Computed values

Compound	Space group	Method	Volume [Å³ per atom]	lab value
Cr2O3	R-3c	r²SCAN	9.6	volume = 9.64 Å³/atom (diffraction)